Calculated properties

Formula; Symmetry; Method; Result; experiment
C14 HfMn2; P63/mmc; optB88-vdW; "lattice constant a 4.873 Å; lattice constant c 8.127 Å"; a = 5.007, c = 8.237 Å (MgZn2 type (C14))
orthorhombic BT4; Pmmn; PBE0; "lattice constant a 3.772 Å; lattice constant b 14.545 Å; lattice constant c 6.309 Å"; a = 3.794, b = 14.527, c = 6.293 Å (on the paper's own axes)
monoclinic Cs2P2Se6Sn; P21/c; PBE; "lattice constant a 10.475 Å; lattice constant b 13.430 Å; lattice constant c 11.318 Å; cell angle β 94.69 degrees"; -
antifluorite dipotassium telluride; -; LDA; lattice constant a 7.926 Å; a = 8.152 Å (diffraction)
tetragonal Ba4Ga5LiSe12; P-421c; HSE06; "lattice constant a 13.748 Å; lattice constant c 6.549 Å"; a = 13.591, c = 6.515 Å (93 K, diffraction)
MgCu2-type NdPt2; -; PBE0; lattice constant a 7.741 Å; a = 7.694 Å (C15 Cu2Mg type)
orthorhombic nickel(II) niobate; Pbcn; HSEsol; "lattice constant a 13.941 Å; lattice constant b 5.630 Å; lattice constant c 4.970 Å"; a = 14.022, b = 5.675, c = 5.015 Å (diffraction, on the paper's own axes)
Tl2Ba2CaCu2O8; I4/mmm; HSE06; "lattice constant a 3.867 Å; lattice constant c 29.958 Å"; a = 3.856, c = 29.34 Å (Tl-2212, tetragonal I4/mmm, single crystal, X-ray diffraction)